Q: What does r²SCAN+rVV10 give for Mo4S3SeTe4 in P3m1 (biaxially strained by +1.6% in the (0001) plane)?
A: The mean atomic volume is 22 Å³ per atom.

Q: What does r²SCAN+rVV10+SOC give for Zr3C2N in I4/mmm?
A: The E_form is -1.4 eV atom⁻¹.

Q: What does PBEsol give for InAl2NAs2 in P3m1 (-1.5% biaxial strain in the (0001) plane)?
A: The mean atomic volume is 20 Å³ per atom.

Task: estimate the PBEsol result for Ta2HfC2 in Immm (remark: doubtful: it relaxed to a cell whose proportions differ from the given one's by over 8%).
Answer: mean atomic volume 13 Å³ per atom

Q: What does PBEsol give for PtSrAs in P-6m2 (remark: doubtful)?
A: The room-temperature resistivity is 35 μΩ-cm.

Q: What does DD-r²SCANH give for AuTlI2 in C2/m?
A: The theoretical band-gap energy is 3.0 eV.

Q: What does r2SCAN give for CuAcOTe in P4/nmm (biaxially strained by +2% in the (001) plane)?
A: The lattice parameter along the a axis is 4.376 Å, the length of lattice vector c is 9.250 Å, the mass density is 8.139 g/cm3, the average nearest-neighbour interatomic distance is 2.586 Å, the shortest Te–neighbor distance in the first coordination shell is 2.670 Å and the longest Te bond length in the first coordination shell is 2.670 Å.

Task: estimate the HSE06 result for BaSiN2 in I-42d (biaxially strained by +0.8% in the (110) plane).
Answer: theoretical lowest direct band-gap energy E_dir 3.658 eV, ΔE vs. the undeformed cell 0.890 meV per atom and mean in-plane normal stress in the tension-positive convention 1.234 GPa
As measured, unstrained BaSiN2 (Cmce) has an optical gap of 4.1 eV (roughly, at an unstated temperature).

Q: What does r2SCAN give for VCuRh2 in Fm-3m (at the lattice parameters of Rh2CuPb)?
A: The softest optical mode frequency at q = 0 (negative if unstable) is 77.44 cm⁻¹.

Q: What does PET-MAD-S 1.6 (machine-learned potential) give for Al2Ga3N2P3 in I-4m2 (remark: without LO-TO splitting)?
A: The ω_max(Γ) is 592 cm⁻¹.

Q: What does PBEsol give for AgPdN2 in P63/mmc?
A: The compression modulus is 178 GPa.

Task: estimate the GAM result for Al2GaScN4 in Pmm2.
Answer: softest optical mode frequency at q = 0 (negative if unstable) 155.7 cm⁻¹, direction-averaged optical dielectric constant 5.479 and orientationally averaged refractive index in the long-wavelength limit 2.341